Simulation summary

In the lab, Cu3Sn (Cmcm) shows a volume of 14.29 Å³/atom (293 K, diffraction).
Q: What does MACE-MPA-0 (machine-learned potential) give for Cu3Sn (P63/mmc)?
A: The atomic volume is 14.5 Å3/atom.

Q: What does GGA-PBEsol give for a sheet of Ga3Se2S?
A: The E$_{vac}$ − E$_{VBM}$ is 5.96 eV.

Task: estimate the HSE06@PBE result for orthorhombic sodium magnesium trifluoride (Pnma, no. 62).
Answer: computed band gap 9.42 eV

When bulk C (diamond, Fd-3m) is measured, the band gap is 5.5 eV (300 K).
Q: What does HSE03 give for the (111) face of diamond (carbon) (H-terminated 6.2 Å slab)?
A: The computed band gap is 3.49 eV.

Q: What does GGA-PBEsol give for the (100) monoclinic Fe$_{5}$Ni$_{2}$ surface (C2/m, no. 12) (12.2 Å thick film)?
A: The DOS within ~0.2 eV of E$_{F}$ is 1.095 states/eV per atom, the spin polarisation in the vicinity of the Fermi level is -34.07 % and the maximum local spin moment is 2.615 Bohr magnetons.

Task: estimate the HSE06 hybrid DFT result for a two-dimensional (2D) nanosheet of Sn$_{2}$GeS$_{2}$Se$_{4}$.
Answer: computed largest E$_{g}$ near the Fermi energy 1.194 eV and computed energy gap between occupied and unoccupied states 1.194 eV

Task: estimate the GGA-PBEsol result for orthorhombic ordered AuGa$_{1.75}$Al$_{0.25}$ (Amm2, no. 38).
Answer: DOS within ~0.4 eV of E$_{F}$ 0.285 states/eV per atom

Q: What does HSE06 hybrid DFT give for a two-dimensional (2D) nanosheet of Sn$_{3}$GeS$_{5}$Se$_{3}$ (remark: doubtful)?
A: The electron affinity (EA) is 5.09 eV.

Task: estimate the r2SCAN+D3(BJ)-ATM result for a two-dimensional (2D) nanosheet of monoclinic NbW$_{2}$S$_{3}$Se$_{3}$ (Cm, no. 8) (1-layer-thick film) (remark: doubtful: it includes the strain energy of another functional's geometry).
Answer: E$_{f}$ -0.84 eV atom⁻¹

Task: estimate the EAM (force field) result for trigonal CoCuAl$_{3}$ (P3m1, no. 156) (remark: without LO-TO splitting).
Answer: maximum zone-center phonon frequency (no LO-TO splitting) 320 cm⁻¹

Q: What does MACE-MPA-0 (machine-learned potential) give for monoclinic Al$_{7}$BSb$_{4}$As$_{4}$ (Pm, no. 6)?
A: The polycrystalline longitudinal sound velocity is 4.812 km/s, the polycrystalline transverse sound velocity is 2.462 km/s and the θ$_{D}$ from elastic constants is 279.8 K.

Q: What does GGA-PBE give for a neutral Pb vacancy ($\mathrm{V_{Pb}}$) in rhombohedral BaPbSSe (R3m, no. 160) (28-atom supercell)?
A: The computed largest E$_{g}$ near the Fermi energy is 1.955 eV and the computed energy gap between occupied and unoccupied states is 0.000 eV.

Task: estimate the PET-OMAD-S (machine-learned potential) result for the (100) orthorhombic ruthenium diboride surface (5.7 Å thick film).
Answer: surface energy σ 2.76 J/m²

Experimentally, bulk KO3Cl (P21/m) has a band gap of 8.0 eV (reflection and photoemission yield spectra).
Q: What does HSE06@PBE give for the (11$\bar{2}$0) KO$_{3}$Cl phase II surface (R3m, no. 160) (11.4 Å thick film)?
A: The computed band gap is 6.75 eV.

Task: estimate the MACE-MPA-0 (machine-learned potential) result for the (11$\bar{2}$0) trigonal Sn$_{2}$GeSeTe$_{2}$ surface (P3m1, no. 156) (4.3 Å thick film).
Answer: surface energy σ 0.14 J/m²

Task: estimate the MACE-MPA-0 (machine-learned potential) result for the (11$\bar{2}$0) trigonal copper indium oxide surface (P3m1, no. 156) (3.4 Å thick film).
Answer: surface energy σ 0.44 J/m²